DFT results

[PET-OMat-S (machine-learned potential)] TlInV2O6 (R-3, rhombohedral), R-3 configuration, 100% heteroatomic pairs: atomic volume = 25.4 Å³/atom
[PBE+D3(BJ)] Sn4SSe7 (Pm, monoclinic): atomic volume = 25.2 Å³/atom
[PBE+D3(BJ)] Ga3InO6 (Cm, monoclinic): atomic volume = 11.7 Å³/atom
[optB86b-vdW] Ca2TiSnO6 (Pmm2): atomic volume = 12.7 Å³/atom
[PET-OMAD-S+D3(BJ) (machine-learned potential)] zincblende AlN, biaxial ε_∥ = +1.6%, (001) plane: atomic volume = 10.5 Å³/atom [experimental value: unstrained AlN (P63mc): volume = 10.43 Å³/atom (diffraction)]
[DFT-LDA] NaCrSe2 (R-3m, rhombohedral), biaxial ε_∥ = +1%, (0001) plane: atomic volume = 19.6 Å³/atom [experimental value: unstrained NaCrSe2 (R-3m): volume = 20.50 Å³/atom (300 K, diffraction)]
[PET-OMat-S (machine-learned potential)] Pd3PtNiSi5 (P4mm, tetragonal): atomic volume = 13.8 Å³/atom
[GGA-PBEsol] MnFe2Ni9 (P-3m1, trigonal), biaxial ε_∥ = +3%, (0001) plane: atomic volume = 11.1 Å³/atom
[r2SCAN+rVV10] Sc4GaN5 (Immm): atomic volume = 11.0 Å³/atom
[GGA-PBEsol] AuCu5Sn6 (P-3m1, trigonal): atomic volume = 19.0 Å³/atom
[rev-vdW-DF2] Cu2CdSnO4 (I4mm, tetragonal), at 5 GPa: atomic volume = 11.9 Å³/atom
[GGA-PBEsol] Ni3Fe (Pmmn, orthorhombic): atomic volume = 10.6 Å³/atom [experimental value: Ni3Fe (Pm-3m): volume = 11.14 Å³/atom (diffraction)]
[DFT-LDA] CSi2N4 (P21/m, monoclinic): atomic volume = 8.9 Å³/atom
[PBE+U] NaNiV2O7 (P2/c, monoclinic): atomic volume = 12.0 Å³/atom
[rev-vdW-DF2] Bi2Te3 (R-3m, rhombohedral): atomic volume = 36.0 Å³/atom [experimental value: volume = 33.95 Å³/atom (diffraction)]
[GGA-PBEsol] K2PtC2 (P-3m1), +3% biaxial strain in the (11-20) plane: atomic volume = 24.1 Å³/atom
[MACE-MPA-0 (machine-learned potential)] cubic perovskite KNiF3 (Pm-3m, cubic): atomic volume = 13.5 Å³/atom
[GGA-PBE] LaAlO3 (Imma, orthorhombic): atomic volume = 11.2 Å³/atom [experimental value: LaAlO3 (Pm-3m): volume = 11.11 Å³/atom (diffraction)]
[PBEsol+D3(BJ)] B3PAs2 (Imm2, orthorhombic): atomic volume = 12.6 Å³/atom
[GGA-PBEsol] spinel ZnIn2O4 (Fd-3m, cubic): atomic volume = 12.7 Å³/atom
[Tersoff (force field)] SiO2 (C2, monoclinic), biaxial ε_∥ = -1%, (001) plane: atomic volume = 18.6 Å³/atom [experimental value: unstrained SiO2 (P3221): volume = 12.54 Å³/atom (diffraction)]
[GGA-PBEsol] Sc2GeSiO7 (Cm, monoclinic): atomic volume = 11.9 Å³/atom
[PET-MAD-S 1.6 (machine-learned potential)] Ni2PAs (Amm2, orthorhombic), biaxial ε_∥ = -1.5%, (001) plane: atomic volume = 13.0 Å³/atom
[GGA-PBEsol] Al2PAs (P3m1), +0.75% biaxial strain in the (0001) plane: atomic volume = 21.9 Å³/atom
[PBE+D3] Al2PSb (R3m, rhombohedral), at 0.5 GPa: atomic volume = 24.6 Å³/atom
[optB88-vdW] GeSi2O6 (C222), +1% uniaxial strain along [100]: atomic volume = 14.7 Å³/atom
[DFT-LDA] In3GaSe3S (P3m1): atomic volume = 25.7 Å³/atom
[GGA-PBEsol] rock-salt CsCl (Fm-3m), +2% uniaxial strain along [110]: atomic volume = 41.1 Å³/atom [experimental value: unstrained CsCl (Fm-3m): volume = 43.24 Å³/atom (diffraction)]
[WC] Pb2SSe (R-3m): atomic volume = 27.6 Å³/atom
[GGA-PBE] NaCl-type GaN: atomic volume = 9.7 Å³/atom [experimental value: GaN (P63mc): volume = 11.52 Å³/atom (diffraction)]
[rev-vdW-DF2] W2SSe3 (Pmm2, orthorhombic): atomic volume = 20.0 Å³/atom
[GGA-PBE] CuInSe2 (C2/m, monoclinic): atomic volume = 21.0 Å³/atom [experimental value: CuInSe2 (I-42d): volume = 24.24 Å³/atom (diffraction)]